Calculated properties

A sheet of WMoS4 (+6% uniaxial strain in its plane, at right angles to a shortest lattice vector, other dimensions held) was studied in PET-OMat-S (machine-learned potential), where its E_strained − E_unstrained equals 37.78 meV atom⁻¹ and its uniaxial stress (tension positive) equals 6.623 N/m. Fe2BiTiO6 (space group R3) ((0001) biaxial strain, ε = +4.5%) was studied in PBEsol (remark: doubtful), where its E_strained − E_unstrained equals 33.19 meV atom⁻¹. In experiments on unstrained SnRb2Br6 (Fm-3m), the bulk modulus is 13.3 GPa (Brillouin scattering / ultrasonics). Within PBEsol, vacancy-ordered double perovskite SnRb2Br6 (space group Fm-3m) (lattice fixed to that of K2SnBr6) is found to have a bulk modulus K of 16 GPa. Measurements on unstrained NaNO3 (R-3c) find a static permittivity of 6.85 (at 166 kHz). Within PBE, nitratine (NaNO3) (space group R-3c) (-1% biaxial strain in the (0001) plane) is found to have an εs of 5.5.